Simulation summary

[r2SCAN+rVV10] γ-lithium metaborate: computed band-gap energy = 8.08 eV [experimental value: LiBO2 (P21/c): optical gap = 7.56 eV (vacuum-UV transmission cutoff)]
[DD-r2SCANH] takedaite (tricalcium borate): excess of the smallest direct bandgap over the fundamental bandgap at the DD-r2SCANH level = 0.02 eV
[r2SCAN+rVV10] 1T'''-MoS2 in P31m: density ρ = 4.82 g/cc, E_hull (compound itself excluded from the hull) = 191 meV atom⁻¹, E_coh = 4.85 eV per atom [experimental value: MoS2 (P63/mmc): cohesive energy = 5.18 eV per atom; MoS2 (molybdenite, P63/mmc): density = 4.9982 g/cm³ (299 K, X-ray diffraction)]
[r2SCAN+D4] scandium oxyiodide in #129: magnetic moment per atom = 0.00 μB/atom
[RPBE] Ru(0001) with an overlayer of rhodium, held at −0.5% strain and 180 °C: centre of gravity of the d band = -1.88 eV, lowest energy of exchange with the subsurface layer = 0.41 eV, adsorption energy of CO = -1.51 eV
[hybrid DFT (HSE06)] B2PN in #156: computed direct band gap = 1.86 eV
[hybrid DFT (HSE06)] KNbS2 in #194: computed band-gap energy = 1.16 eV
[HSE06+D3] ThZnAsN in Cmc21: average volume per atom = 19.2 Å³ per atom
[r2SCAN+rVV10] TlHf2Te4 in R3m: formation enthalpy = -0.81 eV per atom
[VASP (PBE)] 5 µm of 2H-BP, doped to 1e17 cm⁻³: reverse breakdown voltage = 57.9 V, E_crit = 1.53 MV/cm, field at which the electron impact ionization coefficient reaches 10⁴ cm⁻¹ = 1.13 MV/cm, electron drift velocity at the onset of breakdown = 1.00 10⁷ cm/s
[PBEsol Born-Oppenheimer dynamics with relativistic knock-on kinematics] Cd primary knock-on atom in GaSb strained by −1.5%: threshold electron beam energy for displacement damage = 221 keV
[DFT (r2SCAN)] TbScP2 in #166: density ρ = 5.28 g/cc, E_hull (compound itself excluded from the hull) = 21 meV atom⁻¹, N(E_F) = 0.09 per eV per atom
[hybrid DFT (HSE06)] Cs3AlO3 in C2/m: computed direct band gap = 4.30 eV
[RPBE] pyrite-type platinum diantimonide, (100) surface plane: H adsorption energy (RPBE) = 0.15 eV, RPBE E_ad(CO) = -0.51 eV, RPBE adsorption energy difference ΔE_H − ΔE_CO = 0.66 eV
[DFT (r2SCAN)] Ca2IrTaO6 in #148: computed band-gap energy = 1.88 eV
[VASP (PBE)] 1.5 µm of Al3InAs4, doped to 1e15 cm⁻³: reverse breakdown voltage = 59.5 V, tunneling current density at breakdown (log10) = -12.7 A/cm², electron drift velocity at the onset of breakdown = 0.585 10⁷ cm/s